Q: What does PET-OMat-S (machine-learned potential) give for B2 YRh?
A: The longitudinal wave speed cL in a polycrystal is 4.571 km/s, the polycrystalline shear wave velocity is 2.352 km/s and the Debye temperature from elastic wave velocities is 287.9 K.

Task: estimate the PET-OMat-S (machine-learned potential) result for SrCo3O4 [Pm-3m].
Answer: longitudinal wave speed cL in a polycrystal 6.213 km/s, polycrystalline shear wave velocity 3.380 km/s and Debye temperature from elastic wave velocities 488.8 K

Task: estimate the MACE-MPA-0 (machine-learned potential) result for cubic GeHf5N8 [F-43m].
Answer: longitudinal wave speed cL in a polycrystal 5.751 km/s, polycrystalline shear wave velocity 3.078 km/s and Debye temperature from elastic wave velocities 438.1 K

Task: estimate the DFT-r2SCAN result for aluminum arsenide.
Answer: longitudinal wave speed cL in a polycrystal 6.061 km/s, polycrystalline shear wave velocity 3.486 km/s and Debye temperature from elastic wave velocities 406.1 K
In experiments on it, the longitudinal speed of sound is 5.7 km/s (approximate, derived from GaAs/AlAs superlattice line frequencies with elastic model, along growth axis, Raman folded acoustic phonons) and the Debye temperature is 417 K (cubic, 300 K).

Task: estimate the DFT-r2SCAN result for cubic MoCo3 [Pm-3m] (remark: doubtful).
Answer: longitudinal wave speed cL in a polycrystal 6.739 km/s, polycrystalline shear wave velocity 3.726 km/s and Debye temperature from elastic wave velocities 550.7 K

Task: estimate the PET-MAD-S 1.6 (machine-learned potential) result for cubic lanthanum hexaboride [Pm-3m].
Answer: longitudinal wave speed cL in a polycrystal 7.290 km/s, polycrystalline shear wave velocity 4.419 km/s and Debye temperature from elastic wave velocities 666.6 K
Measurements on it find a Debye temperature of 396 K.

Task: estimate the PET-OMAD-S (machine-learned potential) result for cubic HgTi3 [Pm-3m].
Answer: longitudinal wave speed cL in a polycrystal 4.446 km/s, polycrystalline shear wave velocity 2.041 km/s and Debye temperature from elastic wave velocities 266.7 K

Task: estimate the DFT (LDA) result for tetragonal CuAl3 [P4/mmm].
Answer: longitudinal wave speed cL in a polycrystal 6.407 km/s, polycrystalline shear wave velocity 3.577 km/s and Debye temperature from elastic wave velocities 489.2 K

Q: What does MACE-MPA-0 (machine-learned potential) give for cubic ordered Mg0.5Cd0.5In2O4 [F-43m]?
A: The longitudinal wave speed cL in a polycrystal is 5.566 km/s, the polycrystalline shear wave velocity is 2.848 km/s and the Debye temperature from elastic wave velocities is 395.6 K.

Q: What does MACE-MPA-0 (machine-learned potential) give for cubic perovskite CaNbO3 [Pm-3m]?
A: The longitudinal wave speed cL in a polycrystal is 7.823 km/s, the polycrystalline shear wave velocity is 3.800 km/s and the Debye temperature from elastic wave velocities is 538.3 K.

Q: What does PET-OMAD-S (machine-learned potential) give for magnesium oxide?
A: The longitudinal wave speed cL in a polycrystal is 9.657 km/s, the polycrystalline shear wave velocity is 5.963 km/s and the Debye temperature from elastic wave velocities is 928.4 K.
In experiments on it, the longitudinal speed of sound is 9.709 km/s (rock salt, 293 K, Hill average of single-crystal constants, resonance), the transverse speed of sound is 6.04 km/s (rock salt, polycrystal) and the Debye temperature is 945 K (300 K, from elastic constants).

Q: What does GFN1-xTB (tight binding) give for 6H-silicon carbide (input structure: variant 2 in space group P63mc)?
A: The longitudinal wave speed cL in a polycrystal is 11.43 km/s, the polycrystalline shear wave velocity is 6.782 km/s and the Debye temperature from elastic wave velocities is 996.9 K.
Experiment gives it a longitudinal speed of sound of 13260 m/s (6H, 300 K) and a Debye temperature of 1200 K (6H, 300 K). Experiment gives SiC (phase not stated) a transverse speed of sound of 7.27 km/s (approximate).

Task: estimate the LDA+SOC result for half-Heusler VRuSb [F-43m].
Answer: longitudinal wave speed cL in a polycrystal 5.415 km/s, polycrystalline shear wave velocity 2.397 km/s and Debye temperature from elastic wave velocities 311.0 K

Task: estimate the DFT-PBEsol result for gallium antimonide (keeping the InSb lattice).
Answer: longitudinal wave speed cL in a polycrystal 3.203 km/s, polycrystalline shear wave velocity 2.206 km/s and Debye temperature from elastic wave velocities 219.2 K
As measured, unstrained GaSb (cubic, F-43m) has a Debye temperature of 269 K (300 K).

Task: estimate the PET-OMat-S (machine-learned potential) result for rock-salt ScS [Fm-3m].
Answer: longitudinal wave speed cL in a polycrystal 6.473 km/s, polycrystalline shear wave velocity 3.332 km/s and Debye temperature from elastic wave velocities 425.5 K

Task: estimate the MACE-MPA-0 (machine-learned potential) result for cubic Mn8CN [Fm-3m].
Answer: longitudinal wave speed cL in a polycrystal 6.197 km/s, polycrystalline shear wave velocity 3.719 km/s and Debye temperature from elastic wave velocities 557.1 K

Task: estimate the GFN1-xTB (tight binding) result for cubic ordered Al0.25Ga0.75N [Pm-3m].
Answer: longitudinal wave speed cL in a polycrystal 6.055 km/s, polycrystalline shear wave velocity 3.470 km/s and Debye temperature from elastic wave velocities 518.2 K

Task: estimate the PET-OMat-S (machine-learned potential) result for ceria (CeO2) [Fm-3m].
Answer: longitudinal wave speed cL in a polycrystal 6.187 km/s, polycrystalline shear wave velocity 3.181 km/s and Debye temperature from elastic wave velocities 444.4 K
Experimentally, it has a longitudinal speed of sound of 6.357 km/s (cubic fluorite, ceramic, ultrasonic time of flight in Paris-Edinburgh press), a transverse speed of sound of 3.39 km/s (cubic fluorite, ceramic, ultrasonic time of flight in Paris-Edinburgh press) and a Debye temperature of 455 K (polycrystal, calorimetric, T^3 term of the heat capacity below 10 K).

Q: What does DFT-PBEsol give for B20 cobalt monosilicide?
A: The longitudinal wave speed cL in a polycrystal is 7.779 km/s, the polycrystalline shear wave velocity is 4.318 km/s and the Debye temperature from elastic wave velocities is 651.0 K.
In experiments on it, the Debye temperature is 625 K (B20, from elastic constants).

Task: estimate the DFT-PBEsol result for SnCoPF [P4/mmm].
Answer: longitudinal wave speed cL in a polycrystal 4.549 km/s, polycrystalline shear wave velocity 2.218 km/s and Debye temperature from elastic wave velocities 290.6 K

Q: What does GFN1-xTB (tight binding) give for cubic ordered Sn0.125Si0.875 [P-43m] (keeping the GeSi7 lattice)?
A: The longitudinal wave speed cL in a polycrystal is 7.164 km/s, the polycrystalline shear wave velocity is 3.599 km/s and the Debye temperature from elastic wave velocities is 427.0 K.

Task: estimate the MACE-MPA-0 (machine-learned potential) result for cubic CsAlSe2 [Fd-3m].
Answer: longitudinal wave speed cL in a polycrystal 3.167 km/s, polycrystalline shear wave velocity 1.084 km/s and Debye temperature from elastic wave velocities 107.5 K

Task: estimate the DFT-PBEsol result for cubic LiInCo4Se8 [F-43m].
Answer: longitudinal wave speed cL in a polycrystal 4.474 km/s, polycrystalline shear wave velocity 2.280 km/s and Debye temperature from elastic wave velocities 285.1 K

Task: estimate the rigid-ion Morse (force field) result for cubic ordered Ba0.5Ca0.5TiO3 [Fm-3m].
Answer: longitudinal wave speed cL in a polycrystal 7.656 km/s, polycrystalline shear wave velocity 4.349 km/s and Debye temperature from elastic wave velocities 626.0 K